Ge3Si3N8 (space group Pm) was studied in PBEsol, where its electron effective mass equals 0.37 electron masses. Li2NbBiO6 (space group R3) was studied in HSE06, where its theoretical band gap equals 0.4 eV. InAl2GaAs3Sb (space group P1) (P1 order with 58% unlike pairs) was studied in LDA, where its electron effective mass equals 0.04 electron masses. Within PBEsol, InGa3Al2N6 (space group Cm) (+2% biaxial strain in the (001) plane, other dimensions held) is found to have an electron effective mass of 0.18 electron masses. Within PBE, Ta2NbC3 (space group C2/m) is found to have a shortest distance from Ta to its first shell of neighbours of 2.228 Å and a longest distance from Ta to its first shell of neighbours of 2.240 Å. GaPb3 (space group P6_3/mmc) was studied in MACE-MPA-0 (machine-learned potential), where its volume equals 29 Å³ per atom. Within PBE+U, Rb2NiF5 (space group Cmcm) is found to have a lattice constant a of 6.025 Å, a lattice constant b of 14.55 Å and a lattice constant c of 6.632 Å. Within AM05, KCaZrTaO6 (space group F-43m) is found to have an electron effective mass of 0.45 electron masses. A freestanding sheet of germanium monoxide (GeO) was studied in GLLB-SC (remark: doubtful), where its hole mass (harmonic mean over directions) equals 1.743 m_e. NbCo (space group Pm-3m) (-0.5% uniaxial strain along [111]) was studied in PBEsol, where its density of states within about 0.4 eV of the Fermi level equals 1.146 states/eV per atom, its largest spin moment on one atom equals 1.121 μB, its energy relative to the unstrained cell equals 0.221 meV/atom and its uniaxial stress, positive in tension equals -0.760 GPa. Within rev-vdW-DF2, GeSiO4 (space group Cmmm) (on the lattice of HfSiO4) is found to have a theoretical smallest direct gap of 0.932 eV. Within LDA, In2Ga3P2As3 (space group Imm2) (at 1 GPa) is found to have a theoretical smallest direct gap of 0.317 eV. Within LDA, cesium bismuthide (Cs3Bi) (space group Fm-3m) is found to have a bulk modulus of 15 GPa. Within PBEsol, PtCo2Al6 (space group P4/mmm) (at 4 GPa) is found to have a density of states within about 0.2 eV of the Fermi level of 0.498 states/eV per atom. Experimentally, LiBr (Fm-3m) has a band gap of 7.9 eV. Within GW (G₀W₀@PBE), wurtzite lithium bromide is found to have a theoretical band gap of 7.3 eV. Cd2AsCl (space group P3m1) was studied in PET-OMAD-S+D3(BJ) (machine-learned potential), where its formation energy equals -0.3 eV per atom. La3FeAl2O9 (space group P-3m1) was studied in PBE, where its lattice constant a equals 5.464 Å, its lattice constant c equals 6.700 Å, its density equals 6.428 g/cm³, its mean distance to the nearest neighbour equals 2.071 Å, its shortest distance from Fe to its first shell of neighbours equals 1.994 Å and its longest distance from Fe to its first shell of neighbours equals 1.994 Å. In experiments on Tc (hcp, P63/mmc), the band gap is 0 eV (a metal, no gap). bcc technetium was studied in PBE, where its theoretical band gap equals 0.0 eV. When unstrained SiC (P3m1) is measured, the volume is 10.35 Å³/atom (diffraction). Within PET-OMAD-S+D3(BJ) (machine-learned potential), 33R-silicon carbide (-1.6% uniaxial strain along [0001]) is found to have a volume of 10 Å³ per atom. CaTaNb2O6 (space group Amm2) (-4.5% biaxial strain in the (100) plane, other dimensions held) was studied in CHGNet 0.3.0 (machine-learned potential), where its energy relative to the unstrained cell equals 80.12 meV/atom and its mean in-plane stress, positive in tension equals -23.66 GPa. Within PBE, a freestanding sheet of molybdenum disulphide (MoS2) is found to have a mean in-plane Young's modulus of the sheet of 123.4 N/m. Within PBEsol, CdCaO2 (space group P-4m2) is found to have a shear modulus (Hill average) of 15.00 GPa, a Young's modulus (Hill average) of 42.24 GPa, an elastic constant C11 of 136.1 GPa, an elastic constant C12 of 76.17 GPa and an elastic constant C13 of 84.97 GPa. Within LAK, CsHfBr3 (space group P6_3/mmc) (remark: doubtful: it includes the strain energy of another functional's geometry) is found to have a formation energy of -1.6 eV per atom. Within r²SCAN, LiIr2Sn (space group Fm-3m) is found to have a density of 14.42 g/cm³, a mean distance to the nearest neighbour of 2.672 Å, a lattice constant a of 6.171 Å and a mean distance from the Ir site to its 8 nearest neighbours of 2.672 Å. Within Stillinger-Weber (force field), CdHgZnTe3 (space group Cm) is found to have a bulk modulus of 46 GPa. Experimentally, CuCl (F-43m) has a volume of 19.90 Å³/atom (diffraction). γ-copper(I) chloride (started as R3m) was studied in CHGNet 0.3.0 (machine-learned potential), where its volume equals 20 Å³ per atom. Within PBEsol, CsKCl2 (space group R-3m) (at 4 GPa) is found to have a static dielectric constant of 5. Within PBE, La3ScAg4 (space group Im-3m) is found to have a density of states at the Fermi level of 0.921 states/eV per atom. Ga2AlAs2Bi (space group I-4m2) was studied in PBEsol+D3(BJ), where its formation energy equals -0.1 eV per atom. Within PBEsol, MnVAs2Br2 (space group Pm) is found to have a volume of 20 Å³ per atom. LiCrS2 (space group C2/m) was studied in MACE-MPA-0 (machine-learned potential), where its bulk modulus equals 67 GPa. Within MACE-MPA-0 (machine-learned potential), Co3IrSi4 (space group R3) is found to have a volume of 11 Å³ per atom.